DFT results

[DFT-PBEsol] ordered Mg0.5Zn0.5LaIn (space group Immm, #71): bulk modulus = 50 GPa
[DFT-r2SCAN] Ru3RhNiAl5 (space group P4mm, #99): bulk modulus = 208 GPa
[DFT-r2SCAN] Ir4Mg3Si (space group I4/mmm, #139): bulk modulus = 191 GPa
[PET-MAD-S 1.6+D3(BJ) (machine-learned potential)] SnHg3Se2Te2 (space group Cmm2, #35): bulk modulus = 32 GPa
[DFT-PBEsol] SrCuMnGe2 (space group I-4m2, #119): bulk modulus = 75 GPa
[DFT-PBEsol] Ag2CdBr2I2 (space group P1): bulk modulus = 14 GPa
[r²SCAN+D3(BJ)] 1T-ZrS2 (space group P-3m1, #164): bulk modulus = 38 GPa; vs measured: bulk modulus = 32.7 GPa (powder, synchrotron XRD without pressure medium)
[DFT-r2SCAN] TaPt6Ga (space group P4/mmm, #123): bulk modulus = 253 GPa
[PET-OMat-S (machine-learned potential)] V6NiP (space group P-3): bulk modulus = 185 GPa
[PET-MAD-S 1.6 (machine-learned potential)] InGa3BBi5 (space group R3m, #160): bulk modulus = 43 GPa
[PET-OMAD-S (machine-learned potential)] PbCd2Te3 (space group C2/c, #15): bulk modulus = 47 GPa
[DFT-PBEsol] YIn3AlN5 (space group Imm2, #44): bulk modulus = 140 GPa